crystal  space group  system  method  result  experiment
Rh<sub>2</sub>Ni<sub>3</sub>La  Cmmm  -  r2SCAN  formation energy -0.3 eV per atom  -
Ni<sub>7</sub>Fe<sub>5</sub>  P4/mmm  -  r2SCAN  density 8.64 g/cm³; energy above competing phases 2 meV/atom; cohesive energy 4.77 eV/atom; states at Fermi level 0.53 per eV per atom  -
half-Heusler IrZrAs  F-43m  -  a learned potential, at 300 K with vibrations, on a structure that the potential relaxed and DFT didn't  volume at 300 K with vibrations by a learned potential 18.92 Å³ per atom  -
Rh<sub>3</sub>Cr<sub>3</sub>S<sub>8</sub>  P-1  -  r2SCAN  volume 16 Å³ per atom  -
chalcopyrite MgSiP<sub>2</sub>  -  (102) facet  r2SCAN  surface energy 0.9 J/m²  -
C<sub>6</sub>H<sub>5</sub>N<sub>3</sub>  P2<sub>1</sub>/m  -  r2SCAN  formation energy 0.1 eV per atom  -
Ta<sub>5</sub>N<sub>6</sub>  P6<sub>3</sub>/mcm  -  r2SCAN  volume 11 Å³ per atom  volume 10.92 Å³/atom (diffraction)
spinel Fe<sub>2</sub>ZnO<sub>4</sub>  -  -  HSE06  computed band gap 2.4 eV  band gap 1.88 eV
Ca<sub>2</sub>Ba<sub>2</sub>P<sub>2</sub>O  I4/mmm  (001) facet  r2SCAN+rVV10  ionization energy 2.4 eV  -
ZnMg<sub>2</sub>Sc  I4/mmm  -  r2SCAN  density 3.28 g/cm³; energy above competing phases 10 meV/atom; cohesive energy 2.42 eV/atom; states at Fermi level 0.40 per eV per atom  -
rock-salt MgS  Fm-3m  -  diffusion Monte Carlo on cohesion (with LDA's fixed nodes, against r2SCAN+rVV10)  correction by diffusion Monte Carlo to the cohesive energy -0.22 eV per atom  -
LiBeAsO4  I-4  -  diffusion Monte Carlo on cohesion (with LDA's fixed nodes)  cohesive energy by diffusion Monte Carlo 4.95 eV per atom  -